Computed values

Ge4C (C2/m, no. 12) by PBE (remark: doubtful: it includes the strain energy of another functional's geometry) -> ΔHf 0.41 eV per atom
WRu2Co (P4/mmm, no. 123) by PBE -> density of states N(E) averaged over approximately EF ± 0.2 eV 0.867 states/eV per atom, avg. Fermi velocity vF 3.919 10⁵ m/s
NbSe2, sheet, -0.75% biaxial strain in its plane by MACE-MPA-0 (machine-learned potential) -> energy difference ΔE with respect to the unstrained lattice 1.114 meV/atom, mean in-plane 2D stress (positive = tensile) -0.680 N/m
rocksalt TiN (Fm-3m, no. 225) by LDA -> ΔHf -2.18 eV per atom [lab value: formation enthalpy = -336.2 kJ/mol (B1, 298 K)]
Ga3PAs2 (P3m1, no. 156) by PBEsol -> CBM effective mass 0.06 mₑ
L12 ScPt3 (Pm-3m) by PBEsol -> K0 229 GPa
Zr2Pd3AlCl2 (I-4m2, no. 119), at a pressure of 2 GPa by r2SCAN+D3(BJ)-ATM -> density of states N(E) averaged over approximately EF ± 0.2 eV 0.466 states/eV per atom
CoZrSi2 (Pmn2_1, no. 31) by MACE-MPA-0 (machine-learned potential) -> mean atomic volume 14.1 Å3/atom
cristobalite-type GeO2 (P4_12_12, no. 92) by PBE+D3(BJ) -> relative energy E_rel (reference: P6222 structure) -72.84 meV/atom
InNbCS (R3m, no. 160) by r2SCAN -> density ρ 5.718 g cm⁻³, mean nearest-neighbour distance 2.370 Å, a-axis lattice constant 3.323 Å, unit-cell parameter c 22.95 Å, mean In-site bond distance (CN = 3) 2.634 Å
WCrO6 (Pm, no. 6) by r2SCAN+rVV10 -> calculated energy band gap 2.15 eV
CsLuC2O6 (C2/c, no. 15), +2% [100] uniaxial strain by PBEsol -> mean atomic volume 15.2 Å3/atom
Nb3AsP2 (Cm, no. 8), (010) in-plane biaxial strain of +1% by PBEsol -> energy difference ΔE with respect to the unstrained lattice 2.686 meV/atom, average in-plane stress (tensile positive) 2.741 GPa
Zn2STe (P3m1, no. 156) by LDA (remark: without LO-TO splitting) -> highest optical phonon frequency at Γ 312 cm^-1
Li8GeO6 (R-3) by rigid-ion Morse (force field) -> mean atomic volume 8.3 Å3/atom [lab value: Li8GeO6 (P63cm): volume = 9.37 Å³/atom (diffraction)]
SrCeO3 (P3m1), -1.5% biaxial strain in the (0001) plane by r2SCAN -> mean atomic volume 15.1 Å3/atom